First-principles data

2H epsilon-gallium monoselenide, two-dimensional (2D) nanosheet, layer count 1 / PBE0@PBE / valence band maximum below the vacuum level 6.7 eV [lab value: GaSe (P-6m2): ionisation energy = 5.4 eV (ultraviolet photoemission in ultrahigh vacuum)]
ordered Sn₀.₁Si₀.₄Ge₀.₅ in Imm2, No. 44 / GGA-PBEsol / theoretical energy gap between occupied and unoccupied states 0.072 eV
WSTe in Pm, No. 6, two-dimensional (2D) nanosheet, 2-layer-thick film / vdW-DF-cx / density of states within about 0.2 eV of the Fermi energy 0.277 states/eV per atom
Ti3MoSi4 in Pm, Sn substituting for Si (site 4 of 4), 12.5% Sn / GGA-PBEsol / cell length a 4.979 Å / lattice parameter b 3.748 Å / unit-cell parameter c 6.408 Å / average bond length at the dopant site (9 nearest neighbors) 2.725 Å / ΔV/V (per-atom volumes) 4.608 %
ZrLi₂TeO₆ in R3, No. 146, neutral V_Zr, 40-atom host supercell, chemical potentials taken from the elemental phases / GGA-PBEsol (remark: doubtful: it includes the strain energy of another functional's geometry) / formation enthalpy 16.4 eV
RbCsSb₂O₆ in Fm3̄m, No. 225 / SevenNet-0 (machine-learned potential) / volume per atom 14 Å³/atom
TlCsClI in P4mm, No. 99 / PET-OMat-S (machine-learned potential) / C44 1.33 GPa
ordered Ga₀.₆Al₀.₄Sb, (112̄0) thin film, ~9 Å thick ({110} of the parent cubic lattice), outermost Sb replaced by P / PW91 / valence band maximum below the vacuum level 4.9 eV
ordered MoS₁.₂₅Se₀.₇₅ in P3m1, No. 156, neutral Se_S (site 5 of 5), 36-atom host supercell / PBE+D3(BJ) / theoretical maximum bandgap in the neighbourhood of the Fermi energy 0.581 eV / theoretical energy gap between occupied and unoccupied states 0.581 eV
MoSn₂VO₈ in Imm2, No. 44 / LDA / volume per atom 11 Å³/atom
Zr₂SrBaO₆ in P4/mmm, No. 123 / rigid-ion Morse (force field) / volume per atom 15 Å³/atom
B3As2Sb in P3m1, neutral As vacancy (site 1 of 2), 24-atom cell, from the pure elements / r2SCAN+rVV10 (remark: doubtful: it includes the strain energy of another functional's geometry) / formation enthalpy 4.6 eV